Zr(IO3)4 (P4/n): calculated and measured properties

### Volume
| source | value | notes |
|---|---|---|
| r2SCAN+rVV10 | 15.18 Å³/atom | calculated |
| measured | 15.47 Å³/atom | diffraction |

### Density
| source | value | notes |
|---|---|---|
| r2SCAN+rVV10 | 5.09 g/cm³ | calculated |
| measured | 4.99 g/cm³ | single crystal, X-ray density, X-ray diffraction |
| measured | 5.01 g/cm³ | single crystal, direct density measurement |
| measured | 5 g/cm³ | tetragonal, single crystal, 298 K |